First-principles data

We ran LDA on AlB3N4 in #12 (+1% isotropic strain within the (001) plane) and found that its computed direct band gap is 2.770 eV.

When a sheet of InGaSeTe is calculated with PBEsol, the a is 4.008 Å, the mean nearest-neighbor separation is 2.619 Å, the out-of-plane distance between the outermost atoms is 5.206 Å, the min. In–1NN distance is 2.602 Å and the longest In–X distance (X = first-shell neighbor) is 2.779 Å.

When Na2FeCoAs2 in #115 is calculated with PBE, the heat of formation is -0.33 eV/atom.

When ordered SnS0.5Se0.5 in #123 is calculated with revTPSS, the computed band gap is 0.00 eV.

When ScTaCl8 in #3 ((001) in-plane biaxial strain of +2%, no out-of-plane cell relaxation) is calculated with PET-OMat-S+D3(BJ) (machine-learned potential), the strain-induced change in total energy is 2.296 meV per atom and the mean biaxial stress (tension positive) is 0.655 GPa.

We ran PBE on LuGaAl2O6 in #146 (-1.2% isotropic strain within the (10-10) plane) and found that its c lattice constant is 13.62 Å, its mass density is 6.517 g/cm³, its mean nearest-neighbor separation is 1.921 Å, its min. Al–1NN distance is 1.854 Å, its longest Al–X distance (X = first-shell neighbor) is 2.029 Å and its out-of-plane strain normal to (10-10) is 0.924 %.

We ran PBEsol on ScBa2NbO6 in #123 and found that its V/N is 13.9 Å³/atom.

We ran PBEsol on Na2H2OTe in #6 (-2% uniaxial strain parallel to [010]) and found that its longest Na–X distance (X = first-shell neighbor) is 2.633 Å and its mean strain normal to the load axis is 0.444 %.

We ran PET-MAD-S 1.6 (machine-learned potential) on CoP3 in Im-3 (-0.75% biaxial strain in the (111) plane) and found that its strain-induced change in total energy is 1.539 meV per atom and its mean biaxial stress (tension positive) is -2.260 GPa.

When Ti3Mn3InSb in #38 is calculated with PBEsol (remark: doubtful), the density of states within about 0.2 eV of the Fermi energy is 0.867 states/eV per atom, the spin polarization ratio near the Fermi energy is -14.93 % and the max. atomic spin moment ms is 2.432 Bohr magnetons.

When Ti8N5 in P-4m2 is calculated with revTPSS, the computed band gap is 0.00 eV.

When Cd4HgTe5 in I-4 (+2% biaxial strain in the (001) plane, other dimensions held) is calculated with PBEsol, the strain-induced change in total energy is 7.212 meV per atom and the mean biaxial stress (tension positive) is 1.613 GPa.

When Zr3Ga2 in P4/mbm (+1.5% shear strain between [100] and [001]) is calculated with r2SCAN, the density of states within about 0.2 eV of the Fermi energy is 1.051 states/eV per atom, the strain-induced change in total energy is 1.260 meV per atom and the shearing stress is 1.365 GPa.

When NaPt2S3 in R-3m is calculated with PBEsol, the heat of formation is -0.64 eV/atom.

We ran PET-OMAD-S (machine-learned potential) on PbCdS2O6 in #6 (+3% uniaxial strain parallel to [001]) and found that its V/N is 13.6 Å³/atom.

We ran PW91 on diamond cubic Sn (-0.8% uniaxial strain parallel to [001]) and found that its density of states within about 0.2 eV of the Fermi energy is 0.063 states/eV per atom.

We ran rigid-ion Morse (force field) on tetragonal BaTiO3 in P4mm (remark: doubtful) and found that its V/N is 12.8 Å³/atom. Experiment gives BaTiO3 (P4mm) a volume of 12.81 Å³/atom (298 K, diffraction).

When C40 NbSi2 (+1.5% uniaxial strain parallel to [1-100]) is calculated with PBEsol, the a is 4.819 Å, the c lattice constant is 6.553 Å, the mass density is 5.684 g/cm³, the mean nearest-neighbor separation is 2.570 Å, the min. Nb–1NN distance is 2.600 Å and the longest Nb–X distance (X = first-shell neighbor) is 2.856 Å. Experimentally, unstrained NbSi2 (hexagonal, P6222) has a = 4.797 Å and a density of 5.7 g/cm³ (298 K).

We ran PBE+D3(BJ) on shcherbinaite (V2O5) (P = 0.5 GPa) and found that its ΔV/V is -1.222 %.

When GeBi3SbTe7 in P3m1 is calculated with rev-vdW-DF2, the heat of formation is -0.18 eV/atom.

When a 2D sheet of ordered TiSnS3.5Se0.5 (+3.2% uniaxial strain along the shortest lattice vector, other dimensions fixed) is calculated with PBEsol, the density of states within about 0.2 eV of the Fermi energy is 0.152 states/eV per atom and the σ2D (uniaxial, tensile positive) is 1.986 N/m.

We ran Stillinger-Weber (force field) on ordered CdS0.2Se0.4Te0.4 in #160 and found that its minimum optical phonon frequency ω_min at the Γ point (imaginary modes negative) is 36.19 cm^-1.

When ZrNb5N6 in #12 is calculated with PBE, the V/N is 11.0 Å³/atom.

We ran PET-MAD-S 1.6 (machine-learned potential) on Pb4C3Ge in P-43m (+0.75% uniaxial strain along [110]) and found that its strain-induced change in total energy is 0.328 meV per atom and its axial stress under uniaxial loading (tensile positive) is 0.646 GPa.